Computed values

Task: estimate the DFT (r2SCAN) result for the InAl2P3(100) surface (#44) (film 7.9 angstroms in thickness).
Answer: EA 4.06 eV

Task: estimate the DFT-PBEsol result for the Si5C(100) surface (#119) (3.6 Å film with H-terminated surfaces).
Answer: EA 3.48 eV

Task: estimate the r2SCAN+rVV10 result for a sheet of SiSSe (P3m1) (5 layers) (remark: doubtful).
Answer: EA 6.17 eV

Q: What does PBE+SOC give for a freestanding sheet of WS2 (#194) (3-layer slab)?
A: The EA is 4.06 eV.
Experiment gives WS2 (R3m) an electron affinity of 3.62 eV (film, 1 layer, inverse photoemission with UPS).

Q: What does HSE06@PBE give for the InI(001) surface (#63) (film 9.3 angstroms in thickness)?
A: The EA is 3.28 eV.

Task: estimate the PBE+D3(BJ) result for a freestanding sheet of InGa2AlS6 (#8) (2-layer slab) (remark: doubtful).
Answer: EA 5.34 eV

Q: What does PBE0@PBE give for the (010) surface of Ga3PAsSb (Cm) (8.2 Å film)?
A: The EA is 3.32 eV.

Task: estimate the DFT-PBE result for the SrIn2P2(11-20) surface (#194) (film 4.1 angstroms in thickness).
Answer: EA 2.70 eV